According to r2SCAN, Li₁₉Sc₄RhGe₈ (No. 216) (ISPIN = 1) has a volume of 15 Å³/atom.

According to r2SCAN, MnCo (Imma) has a shear modulus of 84 GPa and a Young's modulus of 210 GPa.

At the r2SCAN level, Sr₂CoSe₄ (No. 7) shows a volume of 25 Å³/atom.

According to r2SCAN+rVV10, KSbTe2 (R-3m) has a bulk modulus of 31 GPa.

According to r2SCAN+U, Cu₄Sc₄O₉ (No. 11) has a calculated least direct gap of 0.76 eV.

According to r2SCAN+U, Ni7Fe22O40 (P-1) has a calculated band gap of 1.9 eV.

At the r2SCAN level, a (131)-oriented surface of Zr₂TiO₆ (No. 70) shows a surface energy of 0.8 J/m2.

According to r2SCAN, CrB2 (I41/amd) has a bulk modulus of 265 GPa. When CrB2 (P6/mmm) is measured, the bulk modulus is 240.2 GPa (single crystal, 300 K, rectangular parallelepiped resonance).

At the r2SCAN level, Cu2Zn2O3 (R-3m) shows a net moment of 0.0 μB/atom.

At the r2SCAN+rVV10 level, Ta₇P (No. 63) (ISPIN = 1) shows a density of 15.66 g/cm³, a cohesive energy of 8.08 eV/atom and a states at Fermi level of 0.747 per eV per atom.

According to r2SCAN+rVV10, RuPoBr₆ (No. 162) has an energy of formation of -0.4 eV/atom.

According to r2SCAN disordered spins, Mn₄N₃ (No. 129) (transition: Néel) has a mean-field Néel temperature from disordered spins of 918 K.

At the HSE06 level, BaCuGaP₂ (No. 36) shows an energy of formation of -0.7 eV/atom.

At the r2SCAN level, YFe₂GeSi (No. 107) shows a bulk modulus of 120 GPa.

According to HSE06, Cu₃NiO₆ (No. 12) has a largest atomic moment of 1.02 μB, a magnetisation of 0.00 T and a lead of parallel spins over the best other order of -58 meV per magnetic atom.

At the r2SCAN+rVV10 level, CsCe(BO₃)F₂ (No. 2) shows an energy of formation of -3.2 eV/atom.

At the r2SCAN level, TaNb2O5 (P1) shows a volume of 13 Å³/atom.

At the r2SCAN level, ZrTiMn4 (R3m) shows a bulk modulus of 72 GPa.

According to r2SCAN, TiHS (P-6m2) has an energy of formation of -1.0 eV/atom.

According to r2SCAN, Ti2VCoZnSi (Pc) has a volume of 14 Å³/atom.

According to r2SCAN+rVV10, CuGaP (Imm2) has a density of 5.34 g/cm³, an energy above competing phases of 70 meV/atom, a cohesive energy of 3.84 eV/atom and a states at Fermi level of 0.18 per eV per atom.

According to r2SCAN, GdCo (No. 141) has an energy of formation of 0.0 eV/atom.

According to r2SCAN, Ti₃Cr₃GaGe₂ (No. 189) has a volume of 15 Å³/atom.

At the r2SCAN level, NbMoSn2 (P-1) shows a volume of 21 Å³/atom.